Calculated properties

| Crystal | Space group | System | Theory | Remark | Result | lab value |
|---|---|---|---|---|---|---|
| zinc selenogallate (ZnGa2Se4) | #111 | cadmium dopant on a zinc site, 16.7% Cd | r²SCAN+D3(BJ)-ATM | - | computed widest gap near the Fermi level 1.710 eV; computed gap between filled and empty levels 1.710 eV | undoped ZnGa2Se4 (defective stannite, I-42m): band gap = 2.44 eV (single crystal, 0 K, temperature-dependent optical absorption) |
| tantalum dihydride (TaH2) | #225 | (111) slab, 10.4 Å film | PBEsol | - | surface energy 1.30 J/m² | - |
| Ta2ZnBr5Cl | #8 | - | rev-vdW-DF2 | doubtful: the average over energy may be far from the value at the Fermi level itself, and can even change the other way | density of states within about 0.4 eV of the Fermi level 0.436 states/eV per atom | - |
| hafnium titanium vanadium nitride (Hf4TiVN4) | #8 | - | optB88-vdW | doubtful: it includes the strain energy of another functional's geometry | energy of mixing from Hf2TiN2 and Hf2VN2 in the C2/m structure 7.639 meV/atom | - |